DFT (r2SCAN) run on Ni2Cu2Zn (C2/m) finished: modulus of elasticity in shear = 63.4 GPa, elastic modulus = 170 GPa, Poisson's ratio = 0.34, D_calc = 9.14 g cm⁻³, inverse volume compressibility = 178 GPa, universal anisotropy index A^U = 1.8
DFT (r2SCAN) run on LuNiSn4 (Cmmm) finished: modulus of elasticity in shear = 36.4 GPa, elastic modulus = 93.8 GPa, Poisson's ratio = 0.29, D_calc = 8.67 g cm⁻³, inverse volume compressibility = 73.9 GPa, universal anisotropy index A^U = 0.19
r2SCAN+U run on TmCrO4 (I4_122) finished: modulus of elasticity in shear = 56.1 GPa, elastic modulus = 150 GPa, Poisson's ratio = 0.33, D_calc = 6.24 g cm⁻³, inverse volume compressibility = 148 GPa, universal anisotropy index A^U = 1.7
r2SCAN+rVV10 run on C13H14CdCl2N2 (P2/c) finished: modulus of elasticity in shear = 8.0 GPa, elastic modulus = 21.0 GPa, Poisson's ratio = 0.32, D_calc = 1.98 g cm⁻³, inverse volume compressibility = 16.7 GPa, universal anisotropy index A^U = 1.0
DFT (r2SCAN) run on MoCrAl2B2 (Amm2) finished: modulus of elasticity in shear = 153 GPa, elastic modulus = 370 GPa, Poisson's ratio = 0.21, D_calc = 5.68 g cm⁻³, inverse volume compressibility = 213 GPa, universal anisotropy index A^U = 0.38
DFT (r2SCAN) run on Mn4Te3Se (P-6m2) finished: modulus of elasticity in shear = 23.8 GPa, elastic modulus = 62.8 GPa, Poisson's ratio = 0.32, D_calc = 6.08 g cm⁻³, inverse volume compressibility = 57.3 GPa, universal anisotropy index A^U = 0.16
DFT (r2SCAN) run on Y2RuB10 (Pbam) finished: modulus of elasticity in shear = 110 GPa, elastic modulus = 276 GPa, Poisson's ratio = 0.25, D_calc = 4.79 g cm⁻³, inverse volume compressibility = 186 GPa, universal anisotropy index A^U = 1.7
DFT (r2SCAN) run on YCu3S3 (P-31m) finished: modulus of elasticity in shear = 38.4 GPa, elastic modulus = 100 GPa, Poisson's ratio = 0.31, D_calc = 5.12 g cm⁻³, inverse volume compressibility = 86.7 GPa, universal anisotropy index A^U = 0.62; vs lab value: YCu3S3 (trigonal, P-3): density = 4.7 g/cm³ (pycnometric)
DFT (r2SCAN) run on ScCuSn (P6_3mc) finished: modulus of elasticity in shear = 62.0 GPa, elastic modulus = 152 GPa, Poisson's ratio = 0.23, D_calc = 6.59 g cm⁻³, inverse volume compressibility = 91.3 GPa, universal anisotropy index A^U = 0.10
DFT (r2SCAN) run on ZrCuSiAs (P4/nmm) finished: modulus of elasticity in shear = 82.7 GPa, elastic modulus = 205 GPa, Poisson's ratio = 0.24, D_calc = 6.62 g cm⁻³, inverse volume compressibility = 132 GPa, universal anisotropy index A^U = 0.20
DFT (r2SCAN) run on Y2HfNbN4 (P2/m) finished: modulus of elasticity in shear = 157 GPa, elastic modulus = 385 GPa, Poisson's ratio = 0.22, D_calc = 8.34 g cm⁻³, inverse volume compressibility = 230 GPa, universal anisotropy index A^U = 0.14
DFT (r2SCAN) run on La2Mg3Pd2 (C2/m) finished: modulus of elasticity in shear = 23.6 GPa, elastic modulus = 62.5 GPa, Poisson's ratio = 0.32, D_calc = 5.59 g cm⁻³, inverse volume compressibility = 58.5 GPa, universal anisotropy index A^U = 1.1
r2SCAN+rVV10 run on CuIn3Se5 (P1) finished: modulus of elasticity in shear = 18.7 GPa, elastic modulus = 48.1 GPa, Poisson's ratio = 0.29, D_calc = 5.55 g cm⁻³, inverse volume compressibility = 38.0 GPa, universal anisotropy index A^U = 1.1
DFT (r2SCAN) run on Pd5AuP (P4/mmm) finished: modulus of elasticity in shear = 50.3 GPa, elastic modulus = 138 GPa, Poisson's ratio = 0.37, D_calc = 11.7 g cm⁻³, inverse volume compressibility = 173 GPa, universal anisotropy index A^U = 0.81
r2SCAN+rVV10 run on TiS2 (R-3m) finished: modulus of elasticity in shear = 20.3 GPa, elastic modulus = 52.1 GPa, Poisson's ratio = 0.28, D_calc = 3.11 g cm⁻³, inverse volume compressibility = 31.2 GPa, universal anisotropy index A^U = 15; vs lab value: TiS2 (P-3m1): density = 3.22 g/cm³ (293 K), bulk modulus = 45.9 GPa (by x-ray diffraction under pressure)
DFT (r2SCAN) run on Gd2CoGe2 (C2/m) finished: modulus of elasticity in shear = 59.6 GPa, elastic modulus = 145 GPa, Poisson's ratio = 0.21, D_calc = 8.44 g cm⁻³, inverse volume compressibility = 83.8 GPa, universal anisotropy index A^U = 0.20
r2SCAN+rVV10 run on Sr3LaBi4Cu2O12 (P1) finished: modulus of elasticity in shear = 33.0 GPa, elastic modulus = 84.1 GPa, Poisson's ratio = 0.27, D_calc = 7.51 g cm⁻³, inverse volume compressibility = 58.3 GPa, universal anisotropy index A^U = 0.98
DFT (r2SCAN) run on Sr3AgGa2 (Cmmm) finished: modulus of elasticity in shear = 16.4 GPa, elastic modulus = 42.1 GPa, Poisson's ratio = 0.28, D_calc = 4.82 g cm⁻³, inverse volume compressibility = 32.6 GPa, universal anisotropy index A^U = 2.4
r2SCAN+U run on FeGaRuO6 (P-31c) finished: modulus of elasticity in shear = 90.0 GPa, elastic modulus = 234 GPa, Poisson's ratio = 0.30, D_calc = 5.82 g cm⁻³, inverse volume compressibility = 188 GPa, universal anisotropy index A^U = 0.12
DFT (r2SCAN) run on Co5Pt2 (C2/m) finished: modulus of elasticity in shear = 82.6 GPa, elastic modulus = 220 GPa, Poisson's ratio = 0.33, D_calc = 13.2 g cm⁻³, inverse volume compressibility = 218 GPa, universal anisotropy index A^U = 1.7
DFT (r2SCAN) run on ordered Zr0.5Ti0.5V2 (I-4m2) finished: modulus of elasticity in shear = 13.0 GPa, elastic modulus = 37.7 GPa, Poisson's ratio = 0.44, D_calc = 5.94 g cm⁻³, inverse volume compressibility = 113 GPa, universal anisotropy index A^U = 1.9
DFT (r2SCAN) run on Pd5Ag2Sb (I4/mmm) finished: modulus of elasticity in shear = 40.5 GPa, elastic modulus = 111 GPa, Poisson's ratio = 0.38, D_calc = 11.2 g cm⁻³, inverse volume compressibility = 149 GPa, universal anisotropy index A^U = 1.2
r2SCAN+U run on Li2BaMnV2O8 (P-3) finished: modulus of elasticity in shear = 43.6 GPa, elastic modulus = 112 GPa, Poisson's ratio = 0.28, D_calc = 4.15 g cm⁻³, inverse volume compressibility = 83.6 GPa, universal anisotropy index A^U = 0.09
DFT (r2SCAN) run on SrRh4Sb2 (P4_2/mnm) finished: modulus of elasticity in shear = 55.9 GPa, elastic modulus = 148 GPa, Poisson's ratio = 0.32, D_calc = 9.29 g cm⁻³, inverse volume compressibility = 139 GPa, universal anisotropy index A^U = 0.77
DFT (r2SCAN) run on Sc2Ir2O7 (Fd-3m) finished: modulus of elasticity in shear = 98.8 GPa, elastic modulus = 259 GPa, Poisson's ratio = 0.31, D_calc = 8.14 g cm⁻³, inverse volume compressibility = 228 GPa, universal anisotropy index A^U = 0.14
DFT (r2SCAN) run on Sc4FeIn3 (P4/mmm) finished: modulus of elasticity in shear = 32.9 GPa, elastic modulus = 86.0 GPa, Poisson's ratio = 0.31, D_calc = 5.77 g cm⁻³, inverse volume compressibility = 74.1 GPa, universal anisotropy index A^U = 1.4
DFT (r2SCAN) run on Ni12CuGe3 (P4/mmm) finished: modulus of elasticity in shear = 90.7 GPa, elastic modulus = 238 GPa, Poisson's ratio = 0.31, D_calc = 9.33 g cm⁻³, inverse volume compressibility = 210 GPa, universal anisotropy index A^U = 0.60
DFT (r2SCAN) run on Mg2NiGa8 (P4/mmm) finished: modulus of elasticity in shear = 21.1 GPa, elastic modulus = 57.5 GPa, Poisson's ratio = 0.36, D_calc = 5.99 g cm⁻³, inverse volume compressibility = 70.3 GPa, universal anisotropy index A^U = 0.38
r2SCAN+rVV10 run on Cu(NH3)5F2·NH3 (P2_1) finished: modulus of elasticity in shear = 8.1 GPa, elastic modulus = 22.0 GPa, Poisson's ratio = 0.35, D_calc = 1.71 g cm⁻³, inverse volume compressibility = 24.7 GPa, universal anisotropy index A^U = 2.0
DFT (r2SCAN) run on Pd4AgAl (P4/mmm) finished: modulus of elasticity in shear = 52.5 GPa, elastic modulus = 142 GPa, Poisson's ratio = 0.35, D_calc = 10.4 g cm⁻³, inverse volume compressibility = 160 GPa, universal anisotropy index A^U = 1.3
DFT (r2SCAN) run on Mn3Rh4Sn (I4/mmm) finished: modulus of elasticity in shear = 90.2 GPa, elastic modulus = 231 GPa, Poisson's ratio = 0.28, D_calc = 9.85 g cm⁻³, inverse volume compressibility = 176 GPa, universal anisotropy index A^U = 0.25
DFT (r2SCAN) run on SrCaAuP (F-43m) finished: modulus of elasticity in shear = 26.9 GPa, elastic modulus = 69.1 GPa, Poisson's ratio = 0.28, D_calc = 6.00 g cm⁻³, inverse volume compressibility = 53.5 GPa, universal anisotropy index A^U = 1.6